Q: What does PBE+D3(BJ) give for In2AlGaSSe3 (space group P3m1) (-0.8% uniaxial strain along [1-100])?
A: The cell length a is 3.813 Å, the lattice parameter c is 16.38 Å, the crystallographic density D$_x$ is 4.768 g cm⁻³, the average nearest-neighbor distance is 2.529 Å, the shortest Se–neighbor distance in the first coordination shell is 2.472 Å and the longest Se bond length in the first coordination shell is 2.620 Å.

In the lab, CrBr3 (R-3) shows a = 6.26, c = 18.2 Å (hexagonal cell) and a density of 4.68 g/cm³ (hexagonal, 298 K).
Q: What does rev-vdW-DF2 give for CrBr3 (space group R-3)?
A: The cell length a is 6.322 Å, the lattice parameter c is 18.22 Å, the crystallographic density D$_x$ is 4.609 g cm⁻³, the average nearest-neighbor distance is 2.503 Å, the shortest Cr–neighbor distance in the first coordination shell is 2.503 Å and the longest Cr bond length in the first coordination shell is 2.505 Å.

Measurements on SiO2 (C2221) find a = 5.034, b = 8.755, c = 8.212 Å (diffraction, on the paper's own axes). Measurements on unstrained SiO2 (α-tridymite, C2221) find a density of 2.26 g/cm³.
Task: estimate the PBE result for orthorhombic tridymite (silica) (space group C222$_1$) (uniaxial strain ∥ [001]: -1%).
Answer: cell length a 5.030 Å, unit-cell parameter b 8.932 Å, lattice parameter c 8.313 Å, crystallographic density D$_x$ 2.137 g cm⁻³, average nearest-neighbor distance 1.618 Å and shortest Si–neighbor distance in the first coordination shell 1.613 Å

Q: What does PBEsol give for InGaAlAs3 (space group Pmm2) (+1.5% uniaxial strain along [001])?
A: The cell length a is 4.089 Å, the unit-cell parameter b is 12.28 Å, the lattice parameter c is 5.897 Å, the crystallographic density D$_x$ is 4.892 g cm⁻³, the average nearest-neighbor distance is 2.492 Å and the shortest As–neighbor distance in the first coordination shell is 2.458 Å.

Q: What does PBEsol give for Zn3InAlO6 (space group R3m) (-1% biaxial strain in the (0001) plane)?
A: The cell length a is 3.221 Å, the lattice parameter c is 41.73 Å, the crystallographic density D$_x$ is 5.767 g cm⁻³, the average nearest-neighbor distance is 1.950 Å, the shortest Zn–neighbor distance in the first coordination shell is 1.957 Å and the longest Zn bond length in the first coordination shell is 1.976 Å.

Q: What does PBE+U give for Mn3SnO8 (space group P63mc)?
A: The cell length a is 5.821 Å and the lattice parameter c is 9.426 Å.

Task: estimate the PBE result for rhombohedral Cr$_2$Ho$_5$B$_6$ (space group R$\bar{3}$m).
Answer: cell length a 5.430 Å and lattice parameter c 23.20 Å

Task: estimate the PBE+U result for Ba6Cr5O15 (space group R32).
Answer: cell length a 10.23 Å and lattice parameter c 13.01 Å

Q: What does PBE give for Zr3Si3N8 (space group R3)?
A: The cell length a is 9.298 Å, the lattice parameter c is 6.747 Å, the crystallographic density D$_x$ is 4.635 g cm⁻³, the average nearest-neighbor distance is 1.814 Å, the shortest N–neighbor distance in the first coordination shell is 1.713 Å and the longest N bond length in the first coordination shell is 1.983 Å.

Q: What does PBEsol give for monoclinic Ge$_3$Si$_3$N$_8$ (space group Pm) (under biaxial strain of +1% in the (010) plane)?
A: The cell length a is 7.896 Å, the unit-cell parameter b is 2.982 Å, the lattice parameter c is 7.907 Å, the crystallographic density D$_x$ is 4.249 g cm⁻³, the average nearest-neighbor distance is 1.771 Å and the shortest N–neighbor distance in the first coordination shell is 1.743 Å.

Experiment gives HfTiO4 (Pbcn) a density of 7.21 g/cm³.
Q: What does PBE give for tetragonal hafnium titanate (space group P$\bar{4}$m2)?
A: The cell length a is 3.510 Å, the lattice parameter c is 5.232 Å, the crystallographic density D$_x$ is 7.478 g cm⁻³ and the average nearest-neighbor distance is 1.994 Å.

Q: What does PBE+U give for orthorhombic V$_2$Ta$_4$SrO$_{16}$ (space group Amm2)?
A: The cell length a is 3.832 Å, the unit-cell parameter b is 10.23 Å and the lattice parameter c is 14.78 Å.

Q: What does PBE give for trigonal BaCd2CSe (space group P3m1) (+1% (0001) biaxial strain)?
A: The cell length a is 4.319 Å, the lattice parameter c is 7.648 Å, the crystallographic density D$_x$ is 6.091 g cm⁻³, the average nearest-neighbor distance is 2.607 Å, the shortest Se–neighbor distance in the first coordination shell is 2.855 Å and the longest Se bond length in the first coordination shell is 2.855 Å.

Q: What does PBEsol give for orthorhombic TiSi$_2$O$_6$ (space group C222) (at 3 GPa)?
A: The cell length a is 5.105 Å, the unit-cell parameter b is 9.310 Å, the lattice parameter c is 5.785 Å, the crystallographic density D$_x$ is 2.417 g cm⁻³, the average nearest-neighbor distance is 1.632 Å and the ⟨d⟩ from the Ti site to its 4 NNs is 1.788 Å.

Q: What does PBE give for rhombohedral RuMgP$_2$ (space group R3m) (at 2 GPa)?
A: The cell length a is 3.795 Å, the lattice parameter c is 19.57 Å, the crystallographic density D$_x$ is 3.823 g cm⁻³, the average nearest-neighbor distance is 2.307 Å, the shortest P–neighbor distance in the first coordination shell is 2.234 Å and the longest P bond length in the first coordination shell is 2.512 Å.

Task: estimate the r2SCAN+D3(BJ) result for In8Te3Se3S2 (space group Pm) (+1% biaxial strain in the (001) plane).
Answer: cell length a 7.151 Å, unit-cell parameter b 4.145 Å, lattice parameter c 17.02 Å, crystallographic density D$_x$ 5.274 g cm⁻³, average nearest-neighbor distance 2.672 Å and shortest Se–neighbor distance in the first coordination shell 2.674 Å

Task: estimate the PBEsol result for CsYSn2O6 (space group I-42m).
Answer: cell length a 5.683 Å, lattice parameter c 8.354 Å, crystallographic density D$_x$ 6.833 g cm⁻³ and average nearest-neighbor distance 2.191 Å

Q: What does PBEsol give for monoclinic MoWSi$_4$ (space group P2) (under biaxial strain of +0.5% in the (100) plane)?
A: The cell length a is 4.569 Å, the unit-cell parameter b is 6.623 Å, the lattice parameter c is 7.978 Å, the crystallographic density D$_x$ is 8.091 g cm⁻³, the average nearest-neighbor distance is 2.565 Å and the shortest W–neighbor distance in the first coordination shell is 2.579 Å.

Q: What does PBE+U give for MgCo7O8 (space group Cm)?
A: The cell length a is 11.31 Å, the unit-cell parameter b is 6.555 Å, the lattice parameter c is 5.251 Å and the lattice parameter β (conventional cell) is 90.00 degrees.

In the lab, unstrained MnO2 (pyrolusite, P42/mnm) shows a density of 5 g/cm³.
Q: What does PBE give for tetragonal manganese dioxide (space group P4$_2$nm) (under biaxial strain of +1% in the (001) plane)?
A: The cell length a is 4.483 Å, the lattice parameter c is 2.849 Å, the crystallographic density D$_x$ is 5.043 g cm⁻³, the average nearest-neighbor distance is 1.872 Å, the shortest Mn–neighbor distance in the first coordination shell is 1.872 Å and the longest Mn bond length in the first coordination shell is 1.935 Å.

Task: estimate the PBEsol result for In2AlAs3 (space group I-4m2).
Answer: cell length a 4.200 Å, lattice parameter c 17.83 Å, crystallographic density D$_x$ 5.082 g cm⁻³ and average nearest-neighbor distance 2.550 Å

Q: What does PBEsol give for L10 NiCo (space group P4/mmm)?
A: The cell length a is 2.422 Å, the lattice parameter c is 3.536 Å, the crystallographic density D$_x$ is 9.421 g cm⁻³ and the average nearest-neighbor distance is 2.422 Å.

When unstrained ZnS (F-43m) is measured, a = 5.41 Å (quoted from Landolt-Börnstein). When unstrained ZnS (sphalerite, F-43m) is measured, the density is 4.088 g/cm³ (at STP).
Q: What does r2SCAN give for zincblende zinc sulfide (space group F$\bar{4}$3m) (under biaxial strain of +0.5% in the (111) plane)?
A: The cell length a is 5.399 Å, the crystallographic density D$_x$ is 4.112 g cm⁻³, the average nearest-neighbor distance is 2.335 Å, the shortest Zn–neighbor distance in the first coordination shell is 2.335 Å, the longest Zn bond length in the first coordination shell is 2.339 Å and the ε$_⊥$ (normal to the (111) plane) is -0.319 %.

Experimentally, unstrained CdS (P63mc) has a = 4.139, c = 6.719 Å (X-ray diffraction). Experimentally, unstrained CdS (greenockite, P63mc) has a density of 4.8 g/cm³ (specific gravity of mineral).
Task: estimate the PBE result for wurtzite cadmium sulfide (under biaxial strain of +2% in the (0001) plane).
Answer: cell length a 4.284 Å, lattice parameter c 6.709 Å, crystallographic density D$_x$ 4.501 g cm⁻³, average nearest-neighbor distance 2.582 Å, shortest Cd–neighbor distance in the first coordination shell 2.582 Å and longest Cd bond length in the first coordination shell 2.591 Å

In experiments on unstrained MgGeN2 (Pna21), the density is 4.41 g/cm³ (X-ray density, X-ray powder diffraction).
Q: What does PBE give for MgGeN2 (space group P3m1) (+0.5% biaxial strain in the (0001) plane)?
A: The cell length a is 3.260 Å, the lattice parameter c is 5.396 Å, the crystallographic density D$_x$ is 4.177 g cm⁻³, the average nearest-neighbor distance is 1.897 Å, the shortest N–neighbor distance in the first coordination shell is 1.776 Å and the longest N bond length in the first coordination shell is 2.170 Å.

Q: What does r2SCAN give for Ba2PbSnO6 (space group P4/mmm) (-1% uniaxial strain along [110])?
A: The cell length a is 5.940 Å, the lattice parameter c is 4.224 Å, the crystallographic density D$_x$ is 7.761 g cm⁻³, the average nearest-neighbor distance is 2.250 Å, the shortest Sn–neighbor distance in the first coordination shell is 2.037 Å and the longest Sn bond length in the first coordination shell is 2.112 Å.

Q: What does PBEsol give for CdMnSeTe (space group Cm) (-1.5% uniaxial strain along [100])?
A: The cell length a is 7.285 Å, the unit-cell parameter b is 4.377 Å, the lattice parameter c is 7.516 Å, the crystallographic density D$_x$ is 5.454 g cm⁻³, the average nearest-neighbor distance is 2.552 Å and the shortest Cd–neighbor distance in the first coordination shell is 2.635 Å.

Task: estimate the PBEsol result for rhombohedral NiCoSi$_4$ (space group R$\bar{3}$m).
Answer: cell length a 3.769 Å, lattice parameter c 18.51 Å, crystallographic density D$_x$ 5.032 g cm⁻³, average nearest-neighbor distance 2.291 Å, shortest Ni–neighbor distance in the first coordination shell 2.321 Å and longest Ni bond length in the first coordination shell 2.347 Å

Experiment gives PbZrO3 (Pm-3m) a = 4.161 Å (cubic perovskite, 520 K) and a density of 7.9826 g/cm³ (cubic perovskite, 520 K, X-ray density from lattice constant).
Task: estimate the r2SCAN result for cubic PbZrO3 (space group Pm-3m).
Answer: cell length a 4.162 Å, crystallographic density D$_x$ 7.982 g cm⁻³, average nearest-neighbor distance 2.253 Å and shortest interatomic distance involving Pb 2.943 Å

Task: estimate the PBEsol result for orthorhombic InCuPI (space group I2$_1$2$_1$2$_1$) (under biaxial strain of +3% in the (100) plane).
Answer: cell length a 5.518 Å, unit-cell parameter b 6.190 Å, lattice parameter c 12.55 Å, crystallographic density D$_x$ 5.210 g cm⁻³, average nearest-neighbor distance 2.434 Å and shortest I–neighbor distance in the first coordination shell 2.769 Å

Task: estimate the PBE result for Cr2Ag10Al3 (space group Immm).
Answer: cell length a 4.036 Å, unit-cell parameter b 8.695 Å and lattice parameter c 14.54 Å

Task: estimate the PBE result for orthorhombic MnHoSi (space group Pnma).
Answer: cell length a 6.920 Å, unit-cell parameter b 4.090 Å and lattice parameter c 7.695 Å